Calculated properties

DFT-PBE predicts that H₂ZrMoO₆ (R3̄, No. 148) has a formation enthalpy of -1.76 eV per atom. DFT-PBEsol predicts that GaLuO₃ (P3m1, No. 156) (remark: without LO-TO splitting) has a highest optical phonon frequency at Γ of 683 1/cm. DFT (LDA) gives PbSnO₃ (Amm2, No. 38) (-2.4% biaxial strain in the (001) plane) a volume per atom of 12.9 Å³/atom. Measurements on unstrained PbSnO3 (Fd-3m) find a volume of 15.39 Å³/atom (diffraction). PW91 gives K2SnCl6 (Fm-3m) (remark: doubtful) a direction-averaged hole mass mh (harmonic mean) of 1.646 m0. DFT-PBE gives GaInScN₃ (Cm, No. 8) (remark: doubtful) a direction-averaged hole mass mh (harmonic mean) of 0.517 m0. SCAN gives NbC (P-6m2) (on the lattice of NbN) a theoretical bandgap energy of 0.00 eV. Experiment gives unstrained NbC (NaCl type, Fm-3m) a band gap of 0 eV (a metal, no gap). DFT-PBEsol gives CuAgO (Cmme, No. 67) (at 10 GPa) a wavenumber of the lowest-lying optical phonon at the Brillouin zone centre (negative if imaginary) of -44.23 1/cm. DFT-PBE gives ordered Ge₀.₅Si₀.₅O₂ (Cc, No. 9) (-2.4% biaxial strain in the (001) plane, other dimensions held) a theoretical bandgap energy of 4.40 eV.